First-principles data

## magnesium cadmium mercury telluride Mg$_{4}$CdHgTe$_{6}$ in No. 1
B3LYP results
theoretical bandgap: 2.45 eV

## HfZn$_{3}$Ga$_{3}$ intermetallic in No. 166, -1.5% biaxial strain in the (0001) plane, other dimensions held
HSE06 results
theoretical bandgap: 0.00 eV

## Ba2SrZr2TiO9 in P-3m1, on the lattice of Ba2SrZr2PbO9
HSE06 results
theoretical bandgap: 3.90 eV

## potassium lutetium telluride KLuTe$_{2}$ in No. 194
PBEsol results
theoretical bandgap: 1.17 eV

## Zn$_{2}$SeTe in No. 160, R3m order with 38% unlike pairs
AK13 results
theoretical bandgap: 1.64 eV
measured: ZnSe0.5Te0.5 (alloy, F-43m): band gap 2.12 eV

## K3BrI2 in Imm2
B3PW91 results
theoretical bandgap: 5.39 eV

## Pb$_{2}$SnMg$_{3}$As$_{3}$Sb$_{3}$ in No. 8
PBEsol results
theoretical bandgap: 0.00 eV

## Ta$_{5}$CN$_{4}$ in No. 166, at 4.5 GPa
SOGGA11 results
theoretical bandgap: 0.00 eV

## strontium copper manganese germanide SrCuMnGe$_{2}$ in No. 119, +3% uniaxial strain along [001], other dimensions held
HSEsol results
theoretical bandgap: 0.00 eV

## ZnSnGe$_{2}$O$_{6}$ in No. 146, R3 order with 42% unlike pairs
r2SCAN results
theoretical bandgap: 3.09 eV

## KHCl$_{2}$ in No. 11
TM results
theoretical bandgap: 5.39 eV

## Sc$_{4}$ZnAs$_{4}$S in No. 160, -1% uniaxial strain along [11-20]
r2SCAN results
theoretical bandgap: 1.46 eV

## yttrium silver selenide Y$_{5}$AgSe$_{8}$ in No. 82, +3.38% shear strain between [001] and [100]
HSE12s results
theoretical bandgap: 2.33 eV

## TlBa$_{2}$SbO$_{6}$ in No. 148
DD-r²SCANH results
theoretical bandgap: 2.25 eV

## Zn$_{3}$BeSSe$_{3}$ in No. 8
HSE06 results
theoretical bandgap: 2.97 eV

## UAgGa intermetallic in No. 194
LDA results
theoretical bandgap: 0.00 eV

## Sc$_{4}$PdNi$_{3}$ intermetallic in No. 166
SG4 results
theoretical bandgap: 0.00 eV

## PdNiNa$_{2}$Cs$_{2}$Se$_{4}$ in No. 25
HSE06 results
theoretical bandgap: 1.43 eV

## Ni$_{3}$In intermetallic in No. 221, +5.4% shear strain between [110] and [001]
HSE06 results
theoretical bandgap: 0.00 eV
measured: unstrained Ni3In (P63/mmc): band gap 0 eV (a metal, no gap)

## calcium indium antimonide CaIn$_{2}$Sb in No. 123, at 4.5 GPa
HSE06 results
theoretical bandgap: 0.00 eV

## indium gallium nitride In$_{3}$GaN$_{4}$ in No. 166
r2SCAN results
theoretical bandgap: 0.74 eV

## AgCNS in No. 15
vdW-DF2 results
theoretical bandgap: 2.38 eV
measured: AgCNS (C2/c): band gap 3.4 eV (powder, nanostructure, diffuse reflectance)

## VBaSbO$_{6}$ in No. 149, on the lattice of BaTaSbO6
DD-RSH-CAM results
theoretical bandgap: 4.08 eV

## InB$_{2}$N$_{2}$As in No. 42
TASK results
theoretical bandgap: 0.55 eV

## Nb$_{2}$RhCu$_{3}$Al$_{2}$ intermetallic in No. 156, on the lattice of Hf2RhCu3Al2
r²SCAN+SOC results
theoretical bandgap: 0.00 eV

## gold tin bismuth antimonide Au$_{6}$Sn$_{2}$Bi$_{3}$Sb in No. 38, -0.8% uniaxial strain along [001]
HSE12 results
theoretical bandgap: 0.00 eV

## zirconium gallium boride Zr$_{2}$GaB in No. 166, +1% biaxial strain in the (11-20) plane, other dimensions held
MS0 results
theoretical bandgap: 0.00 eV

## calcium cobalt copper oxide Ca$_{2}$Co$_{2}$CuO$_{5}$ in No. 38, -1% biaxial strain in the (001) plane
r2SCAN results
theoretical bandgap: 0.00 eV

## SnK$_{2}$SeTe in No. 11
r²SCANh results
theoretical bandgap: 1.43 eV

## strontium iron chromium oxide SrFeCr$_{2}$O$_{8}$ in No. 164, -2% uniaxial strain along [11-20]
PBEsol+DMFT results
theoretical bandgap: 0.00 eV

## SO$_{3}$ in No. 14
rev-vdW-DF2 results
theoretical bandgap: 5.05 eV

## iron bismuth selenide Fe$_{5}$BiSe$_{4}$ in No. 71
HSE06 results
remark: not the ground state
theoretical bandgap: 0.00 eV